Simulation summary

According to DFT-r2SCAN, ordered Sn<sub>0.5</sub>Si<sub>0.125</sub>Ge<sub>0.375</sub> in #160 has a cell volume per atom of 28 A^3/atom. According to OFR2, infinite-layer SrCuO<sub>2</sub> (P = 4 GPa) has a cell volume per atom of 13 A^3/atom. According to DFT-HSE06, Rb<sub>2</sub>MoOCl<sub>5</sub> in #107 has a cell volume per atom of 29 A^3/atom. At the DFT-r2SCAN level, Ta<sub>4</sub>V<sub>5</sub> in #164 shows a cell volume per atom of 15 A^3/atom. According to SevenNet-l3i5 (machine-learned potential), Ba<sub>2</sub>CoNi<sub>3</sub>P<sub>8</sub> in #115 has a cell volume per atom of 18 A^3/atom. According to DFT-r2SCAN, Co<sub>2</sub>IrPd in #11 has a cell volume per atom of 13 A^3/atom. At the SevenNet-l3i5 (machine-learned potential) level, Yb<sub>2</sub>O<sub>2</sub>S in #164 (P = 3 GPa) shows a cell volume per atom of 16 A^3/atom. According to DFT-PBEsol, NbWC<sub>2</sub> in #25 has a cell volume per atom of 11 A^3/atom. According to DFT-PBEsol, Ag3NO3Se in R3c (+1% uniaxial strain along [1-100]) has a cell volume per atom of 15 A^3/atom. At the PET-OMat-S (machine-learned potential) level, Fe<sub>4</sub>Co<sub>2</sub>PtNi<sub>3</sub> in #38 shows a cell volume per atom of 12 A^3/atom. According to MACE-MPA-0+D3(BJ) (machine-learned potential), C28H18N2O2 in P21/c (at 3 GPa) (remark: doubtful: it relaxed to a cell whose proportions differ from the given one's by over 8%) has a cell volume per atom of 9 A^3/atom. As measured, C28H18N2O2 (P21/c) at ambient pressure has a volume of 9.75 Å³/atom (296 K, diffraction). According to DFT-PBEsol, HfPd2In in P4/mmm (-1.5% uniaxial strain along [100]) has a cell volume per atom of 18 A^3/atom. According to PET-MAD-S 1.6 (machine-learned potential), Zr<sub>6</sub>PdSe<sub>2</sub> in #189 (P = 10 GPa) has a cell volume per atom of 19 A^3/atom. According to MS-PBEl, ZrZn<sub>2</sub>Sb in #119 has a cell volume per atom of 18 A^3/atom. At the MACE-MPA-0 (machine-learned potential) level, TaNb2WC4 in R3m (R3m order with 20% unlike pairs) shows a cell volume per atom of 11 A^3/atom. At the DFT-r2SCAN level, MoTa<sub>2</sub>Nb<sub>4</sub> in #12 (P = 6 GPa) shows a cell volume per atom of 17 A^3/atom.